First-principles data

HfMnRu2 intermetallic (space group P4/mmm), same cell size and shape as NbMnRu2 by AM05 → total magnetic moment per atom 0.8 Bohr magnetons per atom
Sc6AlN7 (space group Immm) by TASK → calculated minimum direct energy gap 1.256 eV
Pd4Zn2InSn intermetallic (space group P4/mmm) by r2SCAN → average DOS within approximately ±0.2 eV of the Fermi level 0.332 states/eV per atom
AtBiS (space group P21/m) by LDA → calculated energy band gap 1.2 eV
rhombohedral BaO3Ti by r2SCAN → lattice parameter a 5.677 Å, lattice parameter c 6.980 Å, calculated density 5.962 g/cc, mean nearest-neighbour distance 2.067 Å, shortest center-to-vertex distance in the Ti coordination polyhedron 1.888 Å [measured: a = 5.654, c = 6.954 Å (diffraction); BaO3Ti (tetragonal, P4mm): density 6000 kg/m³]
AsNbPTa (space group Imm2) by HISS → average DOS within approximately ±0.2 eV of the Fermi level 0.089 states/eV per atom
CrFe4Pt intermetallic (space group F-43m) by HSE06 → atomic volume 14 Å^3/atom
Ga5P4Sb (space group I-4m2) by LC-ωPBE → atomic volume 21 Å^3/atom
HfTa2Pt2S10 (hafnium tantalum platinum sulfide) (space group C2/m) by r2SCAN+D3(BJ) (remark: without LO-TO splitting) → maximum zone-center phonon frequency (no LO-TO splitting) 377 cm-1
ordered Sc0.5Al0.5N (space group P4/nmm) by r2SCAN → atomic volume 10 Å^3/atom
Ag2GeMgSe4 (space group I-4) by PBEsol → atomic volume 25 Å^3/atom
PdNi2Ga intermetallic (space group P4/mmm), (110)-plane biaxial strain: +1.6%, cell clamped out of plane by HSE06 (remark: doubtful: it relaxed to a cell whose proportions differ from the given one's by over 8%) → lowest zone-centre optic mode frequency (negative when imaginary) 100.7 cm-1
YSc2InN4 (yttrium scandium indium nitride) (space group Cmmm) by PBEsol (remark: without LO-TO splitting) → maximum zone-center phonon frequency (no LO-TO splitting) 623 cm-1
As3Ga3In2P2 (space group Imm2) by PET-MAD-S 1.6 (machine-learned potential) → atomic volume 24 Å^3/atom
SnGeAs2 (space group Cm) by r2SCAN+D3(BJ) → directionally averaged hole effective mass (harmonic mean) 0.200 m0, highest phonon frequency at q = 0 for the cell used in the calculation 276.1 cm-1, GeAs–SnAs mixing energy (C2/m endmembers as reference) 17.10 meV atom⁻¹
BeCdSSe (space group Pmm2) by r2SCAN → atomic volume 21 Å^3/atom
S4Sc4SeTe (space group C2/m) by HSE06 → atomic volume 24 Å^3/atom
TlTaF6 (thallium tantalum fluoride) (space group Fm-3m) by r2SCAN (remark: doubtful: two programs disagree under PBEsol) → electron effective mass 3.60 m0
NaBiHf2O6 (sodium bismuth hafnium oxide) (space group R3), +1% axial strain in the [11-20] direction by TASK → calculated minimum direct energy gap 4.686 eV
Sc2SiTe (space group R-3m), +1% biaxial strain parallel to (10-10) by PBEsol (remark: without LO-TO splitting) → maximum zone-center phonon frequency (no LO-TO splitting) 321 cm-1
stannite Cu2HgGeS4 (space group I-42m) by r2SCAN → lowest zone-centre optic mode frequency (negative when imaginary) 44.48 cm-1, average κ_L at 300 K 1.968 W/(m K), lattice contribution to the thermal conductivity normal to the c axis at 300 K 2.263 W/(m K), direction-averaged lattice contribution to the thermal conductivity at 300 K with every element isotopically pure 1.982 W/(m K)
Co2Fe3 intermetallic (space group C2/m), +2.4% biaxial strain parallel to (001) by r2SCAN+SOC → average DOS within approximately ±0.2 eV of the Fermi level 0.449 states/eV per atom, highest spin magnetic moment among all atomic sites 2.836 Bohr magnetons, maximum absolute local orbital moment 0.073 Bohr magnetons
Ta4Mo intermetallic (space group R-3m), +2.25% strain along the [11-20] axis, no transverse cell relaxation by SevenNet-l3i5 (machine-learned potential) → strain energy per atom 6.435 meV atom⁻¹, uniaxial normal stress (compression negative) 4.981 GPa
ordered CaSe0.5Te0.5 (space group R3m) by PBEsol+D3(BJ) → atomic volume 37 Å^3/atom